Formula & Space group & Case & Method & Remark & Result & experiment \\
\hline
cubic ScGe2TaO6 & Fm-3m & under 1.5 GPa pressure & GGA-PBEsol & - & volume 12.6 A^3/atom & - \\
rhombohedral Cd2Zn3S3Se2 & R3m & under uniaxial strain of +3% in the [0001] direction & LDA & - & volume 22.5 A^3/atom & - \\
SnGe2SiO8 & C2/m & -3% biaxial strain in the (001) plane & rigid-ion Morse (force field) & - & E_strain 28.48 meV/atom; mean in-plane stress σ∥ (positive = tensile) -16.12 GPa & - \\
tetragonal KMgAs & P4/nmm & +1.5% isotropic strain within the (100) plane & GGA-PBE & - & length of lattice vector c 7.987 Å; ρ 2.719 g/cm3; ⟨dNN⟩ 2.990 Å; shortest K nearest-neighbour distance 3.506 Å; largest K–ligand distance in the first coordination shell 3.658 Å; εzz (z normal to the (100) plane) -0.492 % & unstrained KMgAs (P4/nmm): a = 4.546, c = 7.716 Å \\
monoclinic HfSiO4 & P2 & +3% shear deformation between [001] and [010] & RPBE & doubtful & direction-averaged hole mass mh (harmonic mean) 2.291 m₀ & - \\
monoclinic WMo2Pt6 & C2/m & under uniaxial strain of -0.8% in the [001] direction & GGA-PBEsol & - & volume 14.8 A^3/atom & - \\
cubic BaMoO3 & - & +2% isotropic strain within the (110) plane & MACE-MPA-0 (machine-learned potential) & - & E_strain 7.479 meV/atom; mean in-plane stress σ∥ (positive = tensile) 4.181 GPa & - \\
monoclinic Mg3Zn2O5 & C2/m & (001) plane strained biaxially by +1.6%, remaining dimensions unchanged & PBE+D4 & - & electron band mass 0.26 m₀ & - \\
SnSe2O6 & Pa-3 & +1.5% uniaxial strain along [001] & r²SCAN & - & volume 15.6 A^3/atom & - \\
CuAu-ordered AlGaN2 & P-4m2 & - & HSE06@PBE & - & calculated direct band gap 4.413 eV & - \\
BeLa2Sb2Te & P-6m2 & at 1.5 GPa & PET-OMAD-S (machine-learned potential) & - & volume 36.0 A^3/atom & - \\
monoclinic LiSbO2 & C2/c & - & r2SCAN+rVV10 & - & calculated direct band gap 2.403 eV & - \\